Calculated properties

| Formula | Symmetry | System | Method | Remark | Result | experiment |
|---|---|---|---|---|---|---|
| cubic Pt₇Cu | Fm-3m, #225 | +2% uniaxial strain along [111] | GGA-PBEsol | - | calculated VBM–CBM gap 0.00 eV | - |
| triclinic SrAg₂SnS₃Se | P1, #1 | +1.5% uniaxial strain along [010] | HSE06 | - | calculated VBM–CBM gap 1.13 eV | - |
| triclinic ordered Sn₂Si₂H₃Cl₅ | P-1, #2 | - | HSEsol | - | calculated VBM–CBM gap 4.17 eV | - |
| orthorhombic Ag₂SbScSe₄ | Ama2, #40 | on the lattice of Ag2SbGaSe4 | B1WC | - | calculated lowest direct bandgap 1.335 eV | - |
| orthorhombic NbVReMoB₄ | Amm2, #38 | - | vdW-DF-cx | - | calculated VBM–CBM gap 0.00 eV | - |
| tetragonal La₂CoIn₈ | P4/mmm, #123 | - | HSE06 | - | V/N 24.6 Å³ per atom | - |
| monoclinic Hf₃Mo₄N₇ | C2/m, #12 | on the lattice of Hf3V4N7 | vdW-DF2 | - | mean density of states in a window of roughly ±0.4 eV centred on E_F 0.455 states/eV per atom | - |
| Ru6CoNi3 | P4mm | -2.4% biaxial strain in the (001) plane | PBEsol+DMFT | - | largest long-lived d-shell local moment in the paramagnetic state 0.461 μ_B; highest instantaneous on-site magnetic moment of the d electrons 1.575 μ_B; mass enhancement factor 1.423 | - |
| anticotunnite Mg₂Si | - | at 12 GPa | HSE06 | - | calculated VBM–CBM gap 0.00 eV | Mg2Si (anti-fluorite, Fm-3m) at ambient pressure: band gap = 0.78 eV |
| orthorhombic TlKS | Pnma, #62 | - | MS-PBEl | - | V/N 33.3 Å³ per atom | - |
| trigonal Ba₃Mg₄Zn₂Sb₆ | P31m, #157 | -2.4% uniaxial strain along [11-20], other dimensions held | HSE06 | - | electron effective mass 0.30 m₀ | - |
| CBr3F3Ge | C2/m | at 1 GPa | LDA | - | calculated VBM–CBM gap 3.22 eV | - |
| TiTaCo3Ni | R3m | - | GGA-PBEsol | - | net magnetization 0.09 μ_B/atom | - |
| monoclinic ScWMo₄ | C2/m, #12 | -2% uniaxial strain along [001] | r²SCAN | - | V/N 16.2 Å³ per atom | - |
| monoclinic FeCoPd₄Ni₁₀ | C2/m, #12 | -1% uniaxial strain along [010] | HSE06 | - | net magnetization 0.94 μ_B/atom | - |
| CdMgO2 | I-42d | - | SevenNet-0 (machine-learned potential) | - | ΔE_f -1.84 eV per atom | - |
| tetragonal ordered YOI₀.₂₅Br₀.₇₅ | I4mm, #107 | - | rev-vdW-DF2 | - | V/N 21.3 Å³ per atom | - |
| tetragonal Nb₃Si₂ | P4/mbm, #127 | - | GGA-PBEsol | - | V/N 15.6 Å³ per atom | - |
| cubic TeF₆ | Im-3m, #229 | at 6 GPa | r2SCAN+D3(BJ) | - | V/N 14.3 Å³ per atom | - |
| tetragonal CoPt₂Cu | P4/mmm, #123 | - | rSCAN | - | net magnetization 0.65 μ_B/atom | - |
| tetragonal PbGe₇ | P-4m2, #115 | - | PET-OMat-S (machine-learned potential) | - | C44 38.71 GPa; isotropic Poisson ratio (VRH) 0.247; polycrystalline longitudinal sound velocity 3.982 km s⁻¹; polycrystalline shear wave velocity 2.307 km s⁻¹; θ_D from the mean sound velocity 256.6 K | - |
| Al6As5Sb | Pm | - | GGA-PBEsol | doubtful | electron effective mass 0.23 m₀ | - |
| monoclinic Nb₅CrN₆ | C2/m, #12 | - | r²SCAN | not the ground state | net magnetization 0.25 μ_B/atom | - |
| CaIrO3-type MgGeO₃ | - | - | DD-PBE0 | - | calculated lowest direct bandgap 5.643 eV | MgGeO3 (Pbca): optical gap = 5.68 eV (polycrystal, 295 K, diffuse reflectance) |